According to MACE-MPA-0 (machine-learned potential), TiRu4Si2Ge (Pmmm) has a bulk modulus of 274 GPa.
According to PBEsol, rock-salt MgSe (Fm-3m) has a bulk modulus of 65 GPa. Measurements on it find a bulk modulus of 62.8 GPa (powder, energy-dispersive X-ray diffraction under pressure).
According to PET-MAD-S 1.6 (machine-learned potential), As2Cu2LaSr (P-3m1) has a bulk modulus of 67 GPa.
At the SevenNet-0 (machine-learned potential) level, CrN4Ti2Zr (R3m) shows a bulk modulus of 249 GPa.
At the PBEsol level, KSScTe (C2/m) (remark: doubtful: the cells may differ in a second way, such as a distortion that only some of them made, so their differences needn't come from the stated change) shows a bulk modulus of 34 GPa.
At the PET-MAD-S 1.6 (machine-learned potential) level, WPd2 (I4/mmm) shows a bulk modulus of 200 GPa.
At the MACE-MPA-0 (machine-learned potential) level, Bi2BrClO4Sr2 (Pm) shows a bulk modulus of 35 GPa.
According to PET-OMat-S (machine-learned potential), CoCu3Sn6 (P21/c) has a bulk modulus of 72 GPa.
At the PET-OMat-S (machine-learned potential) level, CoCu2Zr (I4/mmm) shows a bulk modulus of 147 GPa.
At the PBEsol level, AgCoZr4 (P4/mcc) shows a bulk modulus of 118 GPa.
According to SevenNet-0+D3(BJ) (machine-learned potential), FI2KSn (P2_1/m) (remark: doubtful: it relaxed to a cell whose proportions differ from the given one's by over 8%) has a bulk modulus of 12 GPa.
At the PBEsol level, Al5Fe4Ni (P4/mmm) shows a bulk modulus of 187 GPa.